DFT results

With PBEsol, we obtain for rubidium lithium rhodium bromide (Rb$_2$LiRhBr$_6$) [P$\bar{3}$m1, #164] (+3% uniaxial strain along [11-20], other dimensions held) a static dielectric constant κ of 9.

Calculations on strontium gallium oxide (SrGa$_2$O$_4$) [Fd$\bar{3}$m, #227] with PBEsol yield a static dielectric constant κ of 13. As measured, SrGa2O4 (P21/c) has a static permittivity of 9.2 (ceramic, microwave frequency, sintered at 1275 C).

With r2SCAN, we obtain for zircon-type VYO$_4$ (-4.5% biaxial strain in the (001) plane) a static dielectric constant κ of 12. Experimentally, unstrained VYO4 (I41/amd) has a static permittivity of 11.03 (polycrystal, microwave TE01δ resonator).

Calculations on Mg$_2$PAs$_3$ [Cmc2$_1$, #36] with r2SCAN (remark: doubtful) yield a static dielectric constant κ of 12.

Calculations on γ-TeO$_2$ (+3% shear strain between [010] and [001]) with r2SCAN yield a static dielectric constant κ of 15. In the lab, unstrained TeO2 (P41212) shows a static permittivity of 23.44 (single crystal).

With r2SCAN, we obtain for Zr$_2$HfGeO$_8$ [Cmm2, #35] a static dielectric constant κ of 38.

Calculations on calcium niobium oxide (CaNb$_2$O$_6$) [C2/m, #12] (-0.5% biaxial strain in the (001) plane) with r2SCAN yield a static dielectric constant κ of 15. Experiment gives unstrained CaNb2O6 (Pbcn) a static permittivity of 22.8 (298 K, component 11, at 5-500 kHz).

With PBEsol, we obtain for yttrium scandium aluminum nitride (YScAl$_2$N$_4$) [C2/m, #12] a static dielectric constant κ of 36.

Calculations on MgAl2B2O7 [R32] with PBEsol yield a static dielectric constant κ of 5.

With r2SCAN, we obtain for SrHN [I4mm, #107] a static dielectric constant κ of 13.

Calculations on AuNa$_4$I$_2$Cl [P2/m, #10] with r2SCAN+D4 yield a static dielectric constant κ of 7.

Calculations on scandium gold oxide (ScAuO$_3$) [Cmmm, #65] with PBEsol (remark: doubtful) yield a static dielectric constant κ of 19.

Calculations on strontium calcium arsenide (SrCa$_2$As$_2$) [P$\bar{3}$m1, #164] (+2.4% biaxial strain in the (0001) plane, other dimensions held) with r2SCAN+D3(BJ)-ATM yield a static dielectric constant κ of 14.

With PBEsol, we obtain for CdZn4SSe4 [R3m] (remark: doubtful) a static dielectric constant κ of 11.

Calculations on lutetium indium sulfide (Lu$_3$InS$_6$) [R3, #146] (on the lattice of Y3InS6) with r2SCAN yield a static dielectric constant κ of 19.

With r2SCAN, we obtain for Na2 S4 Sb1 Sc1 [P2/m] a static dielectric constant κ of 36.